TaCo2Cu (P4/mmm) / SevenNet-l3i5 (machine-learned potential) (remark: without LO-TO splitting) / highest phonon wavenumber at q = 0 (without LO–TO splitting): 257 cm⁻¹
chalcopyrite AgGaSe$_2$ / GGA-PBEsol (remark: without LO-TO splitting) / highest phonon wavenumber at q = 0 (without LO–TO splitting): 236 cm⁻¹; vs lab value: highest zone-centre phonon = 254.8 cm⁻¹ (Raman scattering)
BaZrO$_3$ (I4/mcm, #140), ε$_{biax}$ = -1.5% in the (001) plane / GGA-PBEsol (remark: without LO-TO splitting) / highest phonon wavenumber at q = 0 (without LO–TO splitting): 803 cm⁻¹; vs lab value: unstrained BaZrO3 (cubic perovskite, Pm-3m): highest zone-centre phonon = 516 cm⁻¹ (single crystal, infrared reflectivity with Kramers-Kronig analysis)
NaZr2PTe2 (R-3m), on the lattice of NaZr2AsTe2 / r²SCAN (remark: without LO-TO splitting) / highest phonon wavenumber at q = 0 (without LO–TO splitting): 329 cm⁻¹
Zn$_3$SnTe$_4$ (I-42m, #121) / LDA (remark: without LO-TO splitting) / highest phonon wavenumber at q = 0 (without LO–TO splitting): 194 cm⁻¹
NaLiRaSnSe4 (I-4), +3.6% uniaxial strain along [001] / r²SCAN (remark: without LO-TO splitting) / highest phonon wavenumber at q = 0 (without LO–TO splitting): 318 cm⁻¹
Nb3W2Mo (P2/m), +0.75% uniaxial strain along [001] / GGA-PBEsol (remark: without LO-TO splitting) / highest phonon wavenumber at q = 0 (without LO–TO splitting): 248 cm⁻¹
Ru$_2$NiAl$_3$ (P4/mmm, #123) / PET-OMat-S (machine-learned potential) (remark: without LO-TO splitting) / highest phonon wavenumber at q = 0 (without LO–TO splitting): 343 cm⁻¹
MgLaScCd (F-43m) / PET-OMat-S (machine-learned potential) (remark: without LO-TO splitting) / highest phonon wavenumber at q = 0 (without LO–TO splitting): 200 cm⁻¹
In$_3$GaSeS$_3$ (Pm, #6), ε$_{biax}$ = -3% in the (001) plane / r²SCAN (remark: without LO-TO splitting) / highest phonon wavenumber at q = 0 (without LO–TO splitting): 342 cm⁻¹
Al2S2IBr (Cm), +2.4% shear strain between [010] and [100] / PET-OMat-S+D3(BJ) (machine-learned potential) (remark: without LO-TO splitting) / highest phonon wavenumber at q = 0 (without LO–TO splitting): 481 cm⁻¹
SrNb$_2$O$_6$ (C2/m, #12) / SOGGA (remark: without LO-TO splitting) / highest phonon wavenumber at q = 0 (without LO–TO splitting): 849 cm⁻¹